DFT results

hexagonal SnCu3 in P63/mmc, #194, +1% biaxial strain in the (0001) plane; PET-OMAD-S (machine-learned potential); volume per atom: 14 Å³/atom; vs experimental value: unstrained SnCu3 (Cmcm): volume 14.29 Å³/atom (293 K, diffraction)